DFT results

monoclinic Na6Si3OS8 (P21/c) / revTPSS / V/N 22.3 A^3/atom
orthorhombic Ag2WO4 (Pnn2) / vdW-DF3-opt2 / V/N 13.6 A^3/atom
tetragonal NdB4 (P4/mbm) / BLYP / V/N 11.1 A^3/atom [experiment: volume = 10.56 Å³/atom (diffraction)]
tetragonal CaC2 (I4/mmm) / LAK / V/N 16.1 A^3/atom [experiment: CaC2 (P-1): volume = 16.32 Å³/atom (diffraction)]